Computed values

| compound | space group | case | method | remark | result | experimental value |
|---|---|---|---|---|---|---|
| La3Pt2 | R-3 | - | r²SCAN | - | DOS near EF (about ±0.4 eV) 0.912 states/eV per atom | - |
| SrWO4 | I41/amd | - | r²SCAN | - | E_f -2.84 eV/atom | SrWO4 (I41/a): formation enthalpy -1639 kJ/mol (298 K, Barin's thermochemical tables) |
| CeHg | Pm-3m | - | GGA-PBEsol | - | E_f -0.27 eV/atom | - |
| Ag2ZnI4 | Pmn21 | - | HSE | - | calculated largest eigenvalue gap in the neighborhood of the Fermi level 3.246 eV; calculated highest occupied to lowest unoccupied eigenvalue gap 3.246 eV | - |
| (101) digallium pentatelluride surface | I4/m | t_film = 20.6 Å | PET-MAD-S 1.6+D3(BJ) (machine-learned potential) | - | surface energy 0.44 J/m2 | - |
| TaNb2Mo3 | Cmmm | (010) surface, 6.9 Å film | r2SCAN+rVV10 | - | surface energy 3.04 J/m2 | - |
| (111) SrTl3 surface | Pm-3m | t_film = 14.1 Å | r²SCAN | - | DOS near EF (about ±0.2 eV) 0.553 states/eV per atom | - |
| Sr4RhAg2 | - | (110) slab, film thickness ~13 Å, plane indexed on the ordered lattice, Na replacing the outermost Sr atoms | GGA-PBEsol | - | average nearest-neighbor distance ⟨dNN⟩ 2.871 Å; vertical height h between the lowest and highest atoms 11.64 Å; nearest-neighbor distance between a substituted site and the rest of the film 2.984 Å | - |
| (110) Rb4HfTe4 surface | I-42m | t_film = 5.2 Å | GGA-PBEsol | - | surface energy 0.20 J/m2 | - |
| Na4BaAs2 | R-3m | neutral Ba on the Na site (Ba_Na) (11-fold site), 28-atom cell, chemical potentials of the pure elements | r2SCAN+D3(BJ) | doubtful: it includes the strain energy of another functional's geometry | energy of formation 0.23 eV | - |
| HfZrS2Se2 | P2/m | Bi replacing Se (Bi_Se) (next to 3 Zr), substitution level 1/8 | rVV10 | doubtful | energy of substitution 2.50 eV | - |
| niobium(IV) carbide | P63/mmc | neutral C vacancy defect (v_C) (site 1 of 2), supercell of 48 atoms, under niobium-rich conditions | HSE | doubtful: it includes the strain energy of another functional's geometry | energy of formation -0.78 eV | - |
| ZrCoPt2 | - | (100) slab, t_film ≈ 8 Å, surface ∥ parent {110}_tet, Fe replacing the outermost Co | HSE | - | calculated electronic band gap 0.00 eV | - |
| Hf3Mn2Fe | P4/mmm | - | GGA-PBEsol | - | lattice parameter a 3.113 Å; c 9.354 Å; ρ_calc 12.84 g/cm³; average nearest-neighbor distance ⟨dNN⟩ 2.696 Å; minimum nearest-neighbour distance 2.693 Å | - |
| Ta6VC7 | R-3m | Nb substituting for Ta (site 3 of 3), 4.17% Nb | r2SCAN+SOC | doubtful: the cells may differ in a second way, such as a distortion that only some of them made, so their differences needn't come from the stated change | DOS near EF (about ±0.4 eV) 0.336 states/eV per atom | - |
| In2GaBSb4 | Pmm2 | Pb replacing In (Pb_In), substitution level 1/8 | r²SCAN | - | DOS near EF (about ±0.4 eV) 0.161 states/eV per atom | - |
| La2YNi2B2N3 | I4/mmm | C replacing N (C_N) (next to 1 B), substitution level 1/15 | GGA-PBEsol | - | energy of substitution 2.69 eV | - |
| Zr3Rh2NiGa3 | P-62m | - | BEEF-vdW | doubtful: it includes the strain energy of another functional's geometry | E_f -0.75 eV/atom | - |
| magnesium boronitride | P63/mmc | Te replacing B (Te_B), substitution level 1/6 | HSE | - | lattice parameter a 3.561 Å; c 16.33 Å; average of the 2 shortest interatomic distances from the doping site 1.938 Å; per-atom volume change ΔV/V0 3.444 % | - |
| (100) Mg2YGa4 surface | C2/c | t_film = 8.1 Å | HSE | - | work function Φ 3.87 eV | - |
| Y2Cu2Ga | C2/m | neutral Y interstitial, 35-atom cell | r²SCAN | - | DOS near EF (about ±0.4 eV) 0.697 states/eV per atom | - |
| Ta2Mo | C2/m | Fe replacing Mo (Fe_Mo), substitution level 1/12 | GGA-PBEsol | - | DOS near EF (about ±0.4 eV) 0.814 states/eV per atom | - |
| NbWMo2Te8 | Pm | Sb substituting for Te (site 7 of 8), 1 in 32 | r2SCAN+D3(BJ) | - | DOS near EF (about ±0.4 eV) 0.335 states/eV per atom | - |
| SrCu3Ge2 | C2/m | (100) surface, 21.3 Å film | MACE-MPA-0 (machine-learned potential) | - | surface energy 0.86 J/m2 | - |
| V4CrIr5 | P4/mmm | - | GGA-PBEsol | - | lowest optical-branch frequency at the BZ center (negative for an imaginary mode) 52.87 cm⁻¹ | - |
| RuCo4NiCu2 | Immm | - | SevenNet-l3i5 (machine-learned potential) | - | mean atomic volume 11.5 Å3/atom | - |
| (100) HfRu2Si2 surface | I4/mmm | t_film = 4.0 Å | HSE | doubtful: it includes the strain energy of another functional's geometry | surface energy 2.52 J/m2 | - |
| (110) Mn2IrSi surface | F-43m | t_film = 4.1 Å | HSE | - | DOS near EF (about ±0.2 eV) 0.435 states/eV per atom; DOS spin polarization near EF -0.54 %; largest local magnetic moment (spin contribution) 4.361 μB | - |
| Sr2CrNbO6 | Fm-3m | - | GGA-PBEsol | not the ground state | mean atomic volume 12.1 Å3/atom | - |
| Rh3CoNi12 | P4/mmm | Pt substituting for Ni (site 2 of 5), 4.17% Pt | r²SCAN | - | DOS near EF (about ±0.4 eV) 1.097 states/eV per atom; DOS spin polarization near EF -66.67 %; cell spin magnetic moment 28.75 μB; largest local magnetic moment (spin contribution) 2.063 μB | - |
| In5Ga2AlN8 | P3m1 | neutral Ga vacancy (site 2 of 2), 48-atom cell | HSE | - | calculated highest occupied to lowest unoccupied eigenvalue gap 0.149 eV; cell spin magnetic moment 3 μB; largest local magnetic moment (spin contribution) 0.643 μB | - |
| ScI3 | R-3 | sheet, 3 layers | LDA | - | valence band maximum below the vacuum level 6.48 eV | - |